When Au3Al (P-6m2) is calculated with DFT (LDA), the density of states within about 0.2 eV of the Fermi energy is 0.208 states/eV per atom and the mean Fermi speed is 8.741 10⁵ m/s.
We ran OFR2 on Y2Rh3Si (R-3m) and found that its density of states within about 0.2 eV of the Fermi energy is 0.514 states/eV per atom.
We ran optPBE-vdW on La2Rh (Fm-3m) and found that its density of states within about 0.2 eV of the Fermi energy is 1.180 states/eV per atom, its mean Fermi speed is 3.770 10⁵ m/s, its elastic stiffness coefficient c11 is 104.0 GPa, its elastic stiffness coefficient c12 is 32.16 GPa and its elastic stiffness coefficient c44 is -4.65 GPa.
When hexagonal Mn3Ge (P6_3/mmc) is calculated with hybrid DFT (HSE06), the density of states within about 0.2 eV of the Fermi energy is 0.518 states/eV per atom, the spin polarization around the Fermi energy is -53.07 % and the maximum local spin moment is 4.281 μB. Experimentally, it has an ordered moment of 2.2 μB (hexagonal, breathing kagome, for Mn, 10 K, polarized neutron diffraction).